First-principles data

We ran rVV10 on rock-salt zinc sulphide (Fm-3m, #225) (remark: without LO-TO splitting) and found that its highest zone-center phonon is 33 cm-1. When ZnS (F-43m) is measured, the highest zone-centre phonon is 277 cm⁻¹ (Raman scattering at room temperature). We ran rVV10 on Ar (P63/mmc) (at 3 GPa) (remark: without LO-TO splitting) and found that its highest zone-center phonon is 156 cm-1. When Hf2Sb3Sn (P-4m2, #115) (+2.25% (100) biaxial strain) is calculated with DFT-r2SCAN (remark: without LO-TO splitting), the highest zone-center phonon is 193 cm-1. We ran DFT-r2SCAN on FLa2O4Tl (C2/m, #12) (remark: without LO-TO splitting) and found that its highest zone-center phonon is 484 cm-1.